Computed values

InNi8CuSn2 [P3m1] (on the lattice of PdNi8CuSn2) was studied in mBEEF, where its density of states N(E) averaged over approximately E_F ± 0.4 eV equals 0.763 states/eV per atom.
Within r2SCAN, VAu6Cu [#123] is found to have a density of states N(E) averaged over approximately E_F ± 0.4 eV of 0.648 states/eV per atom and a max. atomic spin moment m_s of 2.631 Bohr magnetons.
KLiTlAs [#160] was studied in PBEsol, where its electron effective mass m* equals 0.30 m0.
Within PBEsol+SOC, TlAgMnSnBr6 [#146] is found to have a magnetization M of 0.50 μB/atom.
Ca3AsBrCl2 [P4/mmm] was studied in revTPSS, where its formation energy from the elements equals -2.02 eV atom⁻¹.
Within PBEsol+DMFT, NbSnS2Se2 [#164] (under biaxial strain of +1% in the (0001) plane, other dimensions fixed) is found to have a max. long-lived d moment (PM state) of 0.216 Bohr magnetons, a max. d-shell μ_inst of 1.715 Bohr magnetons and a quasiparticle mass enhancement 1/Z of 1.158.
Sc2SnO [P63/mmc] was studied in MS2 (remark: doubtful: it includes the strain energy of another functional's geometry), where its formation energy from the elements equals -1.84 eV atom⁻¹.
Within BLYP+D3(BJ), GaB4As3PSb [P1] (at 3 GPa) is found to have a hole conductivity effective mass (directional harmonic mean) of 0.238 m0.
InAsO4 [#14] was studied in PBEsol, where its B_0 equals 183 GPa.
Within HSE06, Ca2InSbO6 [R3] is found to have a mean atomic volume of 12.8 Å^3/atom.
Ni8Si [#139] was studied in PBEsol, where its density of states N(E) averaged over approximately E_F ± 0.2 eV equals 1.232 states/eV per atom, its spin polarization near the Fermi level equals -45.27 %, its G_VRH equals 96.91 GPa, its Young's modulus (Voigt–Reuss–Hill average) equals 255.7 GPa, its elastic stiffness c11 equals 403.4 GPa and its elastic stiffness c12 equals 108.7 GPa.
Within r2SCAN+rVV10, MoSnSe4 [#44] is found to have a density of states N(E) averaged over approximately E_F ± 0.2 eV of 0.273 states/eV per atom, a spin polarization near the Fermi level of 64.29 % and a max. atomic spin moment m_s of 1.460 Bohr magnetons.
Ir was studied in PBEsol, where its mean atomic volume equals 14.0 Å^3/atom. Experiment gives Ir (Fm-3m) a volume of 14.15 Å³/atom (diffraction).
Cs4K2SbP [#187] (uniaxial [0001] strain of +2%) was studied in HSE06, where its average transverse strain equals -0.429 %.
Within r2SCAN, MnGa4 [#229] (remark: not the ground state) is found to have a mean atomic volume of 17.1 Å^3/atom.
Within r2SCAN+D3(BJ), Ti2N2BrI [Pmm2] is found to have a lowest zone-center optical phonon frequency (negative if imaginary) of 59.78 cm-1.
Mg2CdS2Te [Cmc21] (+3% biaxial strain in the (001) plane) was studied in PET-OMAD-S+D3(BJ) (machine-learned potential), where its strain energy equals 10.76 meV/atom and its direction-averaged in-plane stress σ_ip (positive for tension) equals 2.116 GPa.
HgZnSSe [P63mc] was studied in PBEsol, where its formation energy from the elements equals -0.43 eV atom⁻¹.
Within MS-PBEl, Fe5In [#164] is found to have a magnetization M of 2.09 μB/atom.
Sr2FeNbO6 [#12] was studied in HSE06 (remark: not the ground state), where its magnetization M equals 0.50 μB/atom.
Na2InBiI6 [#146] (under biaxial strain of +1% in the (0001) plane, other dimensions fixed) was studied in mBEEF, where its hole conductivity effective mass (directional harmonic mean) equals 0.471 m0.
Within optB86b-vdW, C8H6O4S2W [#2] is found to have a hole conductivity effective mass (directional harmonic mean) of 3.821 m0.
Within SCAN+rVV10, SiO2 [#9] (under biaxial strain of +1.5% in the (001) plane, other dimensions fixed) is found to have an electron effective mass m* of 0.58 m0. In the lab, SiO2 (amorphous) shows an electron mass of 0.5 m_e (film, tunnelling effective mass, thermally grown thin oxide, Fowler-Nordheim tunnelling).
C12H10CuN12 [#2] (-1.5% (001) biaxial strain) was studied in r2SCAN+D3(BJ), where its magnetization M equals 0.03 μB/atom.